formula & space group & case & functional & remark & highest optical phonon frequency at Γ [cm⁻¹] & measured \\
\hline
HfSnO$_{4}$ & Cmmm, no. 65 & -1% [001] uniaxial strain & DFT-PBE & without LO-TO splitting & 741 & - \\
Na2MoO4 & Cmcm & on the lattice of Na2CrO4 & DFT-PBE & without LO-TO splitting & 912 & unstrained Na2MoO4 (cubic spinel, Fd-3m): highest zone-centre phonon 888 cm⁻¹ (powder, 300 K, Raman spectroscopy) \\
hafnium oxide & P4$_{2}$/nmc, no. 137 & +1% (110) biaxial strain & WC & without LO-TO splitting & 665 & unstrained HfO2 (P21/c): highest zone-centre phonon 773 cm⁻¹ (Raman scattering) \\
ScCu2InO4 & P312 & - & SevenNet-0 (machine-learned potential) & without LO-TO splitting & 706 & - \\
ZrO2 & P42/nmc & - & rigid-ion Morse (force field) & doubtful: the result may have an error that comes from the set-up or the analysis; without LO-TO splitting & 913 & highest zone-centre phonon 648 cm⁻¹ (tetragonal, powder, Raman spectroscopy) \\
CuAuSn8 & C222 & - & SevenNet-0 (machine-learned potential) & without LO-TO splitting & 131 & - \\
silica & P6$_{3}$22, no. 182 & +1.2% (0001) biaxial strain & SevenNet-0+D3(BJ) (machine-learned potential) & without LO-TO splitting & 1230 & unstrained SiO2 (rutile (stishovite), P42/mnm): highest zone-centre phonon 967 cm⁻¹ (Raman scattering) \\
tantalum trialuminide & Cmmm, no. 65 & - & PET-OMat-S (machine-learned potential) & without LO-TO splitting & 347 & - \\